## α-cristobalite SiO2 (space group P43212), -2% uniaxial strain along [110]
PBE results
lattice parameter a: 5.029 angstrom
unit cell dimension c: 7.064 angstrom
theoretical density: 2.234 g/cm^3
⟨d_NN⟩: 1.636 angstrom
smallest first-neighbour distance of silicon: 1.636 angstrom
maximum distance from Si to its first-shell neighbors: 1.636 angstrom
observed: unstrained SiO2 (P41212): a = 4.973, c = 6.926 Å (diffraction); unstrained SiO2 (cristobalite, P41212): density = 2.26 g/cm³ (X-ray density, phase in fly ash sintered at 1200 C, X-ray diffraction)

## Cd2ZnS2Se (space group Imm2), -0.8% biaxial strain in the (010) plane
PBE results
lattice parameter a: 4.079 angstrom
unit-cell parameter b: 4.176 angstrom
unit cell dimension c: 17.59 angstrom
theoretical density: 4.805 g/cm^3
⟨d_NN⟩: 2.490 angstrom
smallest first-neighbour distance of selenium: 2.488 angstrom

## orthorhombic TiVO4 (space group #31)
PBEsol results
lattice parameter a: 2.876 angstrom
unit-cell parameter b: 9.171 angstrom
unit cell dimension c: 4.568 angstrom
theoretical density: 4.487 g/cm^3
⟨d_NN⟩: 1.902 angstrom

## tetragonal SiGe5 (space group #119), under 1.5 GPa pressure
PBEsol results
lattice parameter a: 3.970 angstrom
unit cell dimension c: 16.75 angstrom
theoretical density: 4.920 g/cm^3
⟨d_NN⟩: 2.420 angstrom
smallest first-neighbour distance of germanium: 2.404 angstrom
maximum distance from Ge to its first-shell neighbors: 2.441 angstrom